DFT results

Calculations on Au<sub>2</sub>ScYb [Fm-3m, #225] with r2SCAN+rVV10 yield a volume of 20.6 Å³/atom.
With r²SCAN, we obtain for SrIF [P4/nmm] a mass density of 4.67 g/cm³ and a signed distance to the hull of all other phases (positive above) of -46 meV/atom.
Calculations on Sn<sub>2</sub>Nb<sub>2</sub>Ta<sub>3</sub>Te<sub>2</sub> [Cm, #8] with GGA-PBE yield a mass density of 10.50 g/cm³, a signed distance to the hull of all other phases (positive above) of 70 meV/atom, an atomisation energy per atom of 5.66 eV per atom and a DOS at the Fermi level of 0.52 per eV per atom.
Calculations on wülfingite (ZnO<sub>2</sub>H<sub>2</sub>) with r²SCAN yield a volume of 10.5 Å³/atom. In the lab, it shows a volume of 10.72 Å³/atom (298 K, diffraction).
Calculations on Ir<sub>2</sub>LuGe<sub>2</sub> (103) [I4/mmm, #139] with r2SCAN+rVV10 yield a surface energy per unit area of 1.50 J/m2.
Calculations on YOF [P2<sub>1</sub>/c, #14] with PBEsol, at the ground state's structure yield a Ce(III) 5d level depth below E<sub>C</sub> (est.) of 0.64 eV.
Calculations on CoFeSi<sub>2</sub> [P2<sub>1</sub>, #4] with r²SCAN yield a mass density of 6.63 g/cm³, a signed distance to the hull of all other phases (positive above) of -12 meV/atom, an atomisation energy per atom of 5.08 eV per atom and a DOS at the Fermi level of 0.14 per eV per atom.
Calculations on ZnCa<sub>2</sub>N<sub>2</sub> [I4/mmm, #139] with r²SCAN yield a net magnetization of 0.00 μB/atom.
Calculations on BaLi<sub>2</sub>I<sub>4</sub> [Cccm, #66] with r2SCAN+rVV10 yield an E<sub>form</sub> of -1.65 eV per atom.
With r2SCAN+rVV10, we obtain for InPbF<sub>7</sub> [P2<sub>1</sub>/c, #14] a conduction-band effective mass of 0.51 m_0.
Calculations on HfTlSe<sub>2</sub> [R-3m, #166] with r2SCAN+rVV10 yield a volume of 26.0 Å³/atom.
With r2SCAN+rVV10, we obtain for Ga<sub>2</sub>Th (105) [I4<sub>1</sub>/amd, #141] a work function of 4.07 eV.